## hexagonal CuCNS (space group P63mc, #186), In-on-Cu substitution (InCu), sublattice concentration 1/18
DFT-LDA results
calculated widest gap near the Fermi level: 1.914 eV
calculated gap between filled and empty levels: 1.914 eV
experimental value: undoped CuCNS (P63mc): band gap = 3.6 eV

## wurtzite ZnTe (space group P63mc), Hf substituting for Zn, 1 in 18
HSE results
calculated widest gap near the Fermi level: 1.567 eV
calculated gap between filled and empty levels: 0.430 eV
net spin moment of the cell: 2 μB
largest spin moment on one atom: 1.100 μB
experimental value: ZnTe (P63mc): band gap = 2.3 eV (nanostructure, micro-photoluminescence of single nanowires at room temperature)

## InAl5PAs5 (space group P3m1)
DFT-LDA results
calculated widest gap near the Fermi level: 0.953 eV
calculated gap between filled and empty levels: 0.953 eV

## alpha-P3N5 (space group C2/c, #15), Se-on-N substitution (SeN) (site 2 of 3), sublattice concentration 1/20
HSE results
calculated widest gap near the Fermi level: 1.895 eV
calculated gap between filled and empty levels: 1.008 eV
net spin moment of the cell: 1 μB
largest spin moment on one atom: 0.101 μB
experimental value: P3N5 (amorphous): optical gap = 5.1 eV (film, approximate value)

## orthorhombic FrTl3I4 (space group Cmmm, #65), Zn-on-Tl substitution (ZnTl) (site 1 of 2), sublattice concentration 1/12
HSE results
calculated widest gap near the Fermi level: 1.520 eV
calculated gap between filled and empty levels: 1.062 eV
net spin moment of the cell: 1 μB
largest spin moment on one atom: 0.548 μB

## CaFeO2Cl (space group C2/m)
r2SCAN+rVV10 results
remark: not the ground state
calculated widest gap near the Fermi level: 0.879 eV
calculated gap between filled and empty levels: 0.879 eV

## trigonal ordered In0.25Al0.75P0.625As0.375 (space group P3m1, #156)
RS-DDH results
calculated widest gap near the Fermi level: 1.509 eV
calculated gap between filled and empty levels: 1.509 eV

## orthorhombic ordered Mg0.5Cd0.25Hg0.25Te (space group Amm2, #38)
DFT-LDA results
calculated widest gap near the Fermi level: 0.887 eV
calculated gap between filled and empty levels: 0.887 eV

## Cd7Se5Te2 (space group I-4m2), neutral Se vacancy (site 3 of 3), 28-atom cell
r2SCAN+rVV10 results
calculated widest gap near the Fermi level: 0.900 eV
calculated gap between filled and empty levels: 0.900 eV

## trigonal ordered HfS1.5Se0.5 (space group P3m1, #156), As-on-S substitution (AsS) (site 1 of 6), 4.17% As substitution
HSE06+D3(BJ) results
calculated widest gap near the Fermi level: 1.164 eV
calculated gap between filled and empty levels: 0.000 eV

## Li2MgBr4 (space group Cmmm), Au substituting for Mg, 1 in 8
HSE results
calculated widest gap near the Fermi level: 3.007 eV
calculated gap between filled and empty levels: 1.276 eV
net spin moment of the cell: 1 μB
largest spin moment on one atom: 0.421 μB

## rhombohedral LiSc2NbO6 (space group R3, #146)
DFT-LDA results
calculated widest gap near the Fermi level: 3.866 eV
calculated gap between filled and empty levels: 3.866 eV

## monoclinic BiSBr (space group P21/m, #11)
PBEsol+D3(BJ) results
calculated widest gap near the Fermi level: 1.297 eV
calculated gap between filled and empty levels: 1.297 eV
experimental value: BiSBr (SbSI type, Pnma): band gap = 1.88 eV

## trigonal Cs2LiCrI6 (space group P-3m1, #164), S-on-I substitution (SI), sublattice concentration 1/18
HSE06+SOC results
remark: doubtful
calculated widest gap near the Fermi level: 1.348 eV
calculated gap between filled and empty levels: 1.348 eV
net spin moment of the cell: 8.063 μB
largest spin moment on one atom: 3.258 μB
largest orbital moment on one atom, in size: 0.068 μB

## trigonal RbKNaSb (space group P-3m1, #164), Bi-on-Sb substitution (BiSb), sublattice concentration 1/8
DD-r2SCANH results
calculated widest gap near the Fermi level: 1.315 eV
calculated gap between filled and empty levels: 1.315 eV

## trigonal Cd6SeTe5 (space group P3m1, #156), neutral Cd vacancy (VCd) (site 4 of 6), 36 atoms/cell
DSH results
calculated widest gap near the Fermi level: 0.679 eV
calculated gap between filled and empty levels: 0.000 eV